Simulation summary

Within PBEsol, trigonal ordered Cd<sub>0.75</sub>Zn<sub>0.25</sub>Se (P3m1) is found to have a computed smallest direct gap of 0.568 eV.
Within LDA, hexagonal HCdOCl (P6<sub>3</sub>mc) is found to have a volume of 14.2 Å³ per atom. Experiment gives HCdOCl (P63mc) a volume of 14.87 Å³/atom (diffraction).
SnSi3C4 (P-43m) (+1% biaxial strain in the (111) plane) was studied in GFN1-xTB (tight binding), where its volume equals 11.9 Å³ per atom.
white tin (Sn) (-0.8% uniaxial strain along [110]) was studied in PBE+D3(BJ), where its volume equals 26.9 Å³ per atom. When unstrained Sn (I41/amd) is measured, the volume is 27.05 Å³/atom (diffraction).
Within PBEsol, monoclinic Ba<sub>2</sub>HgO<sub>3</sub> (C2/c) is found to have a volume of 19.0 Å³ per atom.
Within r2SCAN, rhombohedral IrPt<sub>2</sub>NiSi<sub>2</sub> (R-3m) (remark: doubtful: it includes the strain energy of another functional's geometry) is found to have a formation energy of -0.12 eV per atom.
orthorhombic Hf<sub>2</sub>AlB<sub>2</sub> (Cmmm) was studied in SevenNet-l3i5 (machine-learned potential), where its bulk modulus equals 190 GPa.
hexagonal HfSiC<sub>2</sub> (P6<sub>3</sub>mc) was studied in HSE06@PBE, where its computed band gap equals 1.90 eV.